Simulation summary

## Nb5Mo3 in P4/mmm, no. 123, biaxially strained by +1% in the (100) plane
HISS results
calculated band gap: 0.00 eV

## WMoRu3Ir3 in Amm2, no. 38
PET-OMAD-S (machine-learned potential) results
lowest optical phonon at the zone centre (negative if imaginary): 105.3 cm⁻¹

## K2Li2SeTe in P4mm
DFT (PBEsol) results
elastic constant C13: 16.09 GPa
elastic constant C33: 36.64 GPa
elastic constant C44: 12.23 GPa
Poisson's ratio (Hill average): 0.247
longitudinal speed of sound in a polycrystal: 3.696 km/s
transverse speed of sound in a polycrystal: 2.143 km/s

## SrGaH5 in P2_1, no. 4
rVV10 results
remark: doubtful: it includes the strain energy of another functional's geometry
formation energy: -0.29 eV per atom

## AgTi in P-6m2, no. 187
HSE06 hybrid DFT results
remark: doubtful: it includes the strain energy of another functional's geometry
formation energy: 0.06 eV per atom
experiment: AgTi (P4/nmm): formation enthalpy = -3.199 kJ/mol (powder, direct synthesis calorimetry)

## Co3Ag2Cu3 in P3m1, no. 156
DFT-LDA results
magnetic moment: 0.59 μB per atom

## SrAg2Au in R3m, no. 160
HSE06 hybrid DFT results
volume: 25.3 Å³ per atom

## BaAg2As2 in I4/mmm, no. 139
HSE06 hybrid DFT results
volume: 23.6 Å³ per atom
experiment: volume = 23.02 Å³/atom (295 K, diffraction)

## Rb2HfBr4I2 in C2/m
PET-MAD-S 1.6 (machine-learned potential) results
formation energy: -1.85 eV per atom

## Pb2AlTaO6 in Fm-3m
DFT (PBEsol) results
elastic constant C44: 110.4 GPa
Poisson's ratio (Hill average): 0.279
longitudinal speed of sound in a polycrystal: 5.648 km/s
transverse speed of sound in a polycrystal: 3.128 km/s
elastic Debye temperature: 453.2 K

## Mg2Hg4Se5S in Cm
BEEF-vdW results
volume: 29.5 Å³ per atom

## TiZrV2N4 in P3m1
DFT (PBEsol) results
bulk modulus: 238 GPa

## RbBe4As3 in P4/mmm
DFT (PBEsol) results
remark: without LO-TO splitting
highest zone-center phonon: 553 cm⁻¹

## BaSrMgIn in F-43m, no. 216
vdW-DF-cx results
remark: doubtful: it includes the strain energy of another functional's geometry
formation energy: -0.36 eV per atom

## NbSe2 in P6_3/mmc, no. 194
r2SCAN meta-GGA results
resistivity times mean free path, ρλ (along c): 54.21 10⁻¹⁶ Ω m²

## rock-salt InN in Fm-3m, -1% uniaxial strain along [111]
HSE06 hybrid DFT results
lattice constant a: 4.630 Å
density: 8.623 g/cm³
mean distance to the nearest neighbour: 2.315 Å
shortest distance from N to its first shell of neighbours: 2.315 Å
longest distance from N to its first shell of neighbours: 2.315 Å
mean transverse strain: 0.214 %
experiment: unstrained InN (wurtzite, P63mc): density = 6810 kg/m³ (300 K)

## Rb4KH5 in R-3m
evGW@r2SCAN results
calculated smallest direct gap: 6.420 eV

## AgSb in I41/amd
r2SCAN-L results
density of states within about 0.2 eV of the Fermi level: 0.447 states/eV per atom

## SrPtTeO6 in P312, no. 149
DFT-LDA results
volume: 13.6 Å³ per atom

## ZnTe in P63mc, at 4 GPa
DFT (PBEsol) results
calculated smallest direct gap: 1.582 eV
experiment: ZnTe (zincblende, F-43m) at ambient pressure: band gap = 2.3 eV

## Mg2HfO4 in Fd-3m, no. 227, at p = 4 GPa
DFT (PBEsol) results
volume: 11.0 Å³ per atom

## GaY2ScN4 in Cm, no. 8
r2SCAN+rVV10 results
electron effective mass: 0.34 electron masses

## ZrSn2O6 in P-31m, no. 162
DFT-LDA results
lowest optical phonon at the zone centre (negative if imaginary): 99.80 cm⁻¹

## ScSnIO6 in P312, no. 149
MACE-MPA-0 (machine-learned potential) results
bulk modulus: 77 GPa